Computed values

RbTiTaO5 (Pnma) was studied in r2SCAN meta-GGA, where its volume per atom equals 14.6 Å3/atom.
Within r2SCAN+D4, trigonal AuSb$_4$Te$_7$ (P-3m1) is found to have a volume per atom of 31.2 Å3/atom.
trigonal TaSeS (P3m1) was studied in optB88-vdW, where its volume per atom equals 21.1 Å3/atom.
Within r2SCAN+U+rVV10, cubic LuCu$_6$O$_8$ (Fm-3m) is found to have a volume per atom of 12.9 Å3/atom.
Within HSE06 hybrid DFT, rhombohedral MgInGaO$_4$ (R3m) is found to have a volume per atom of 11.6 Å3/atom.
Within r2SCAN meta-GGA, triclinic Ca$_{16}$VSi$_7$O$_{32}$ (P1) is found to have a volume per atom of 12.4 Å3/atom.
Within r2SCAN meta-GGA, Zr3InC2 (P63/mmc) is found to have a volume per atom of 16.6 Å3/atom.
stannite-type Cu$_2$ZnSiS$_4$ was studied in r2SCAN+rVV10, where its volume per atom equals 17.7 Å3/atom. When Cu2ZnSiS4 (Pmn21) is measured, the volume is 18.26 Å³/atom (296 K, diffraction).